DFT results

- monoclinic MgSb2F8 (C2/m, monoclinic), ultrathin sheet, 1L nanosheet: SCAN VBM depth below vacuum 7.2 eV
- Al2Si2O7, (010) film, about 12 Å thick (on the ordered crystal's own axes), with In for the outermost Al: HSEsol calculated Eg 4.4 eV
- monoclinic strontium monofluorophosphate(001) surface (P21/c, monoclinic), 10.3 Å thick film: r2SCAN meta-GGA VBM depth below vacuum 7.1 eV
- MoIr5 (C2/m), (100) surface, 12.2 Å film: DFT (PBEsol) density of states within about 0.2 eV of the Fermi energy 1.007 states/eV per atom
- tetragonal InAl2P2As (I-4m2, tetragonal): r2SCAN+D4 enthalpy of formation -0.6 eV atom⁻¹
- orthorhombic Cd3Zn2SeTe4(100) surface (Imm2, orthorhombic), 8.8 Å thick film: r2SCAN meta-GGA γ_surf 0.3 J m-2
- tetragonal Nb-Ni-Pt compound Nb4NiPt (P4mm, tetragonal): MACE-MPA-0 (machine-learned potential) volume per atom 16 Å³ per atom
- rhombohedral Na3MoO3F3 (R3, rhombohedral): r2SCAN meta-GGA volume per atom 13 Å³ per atom; vs observed: volume 13.31 Å³/atom (diffraction)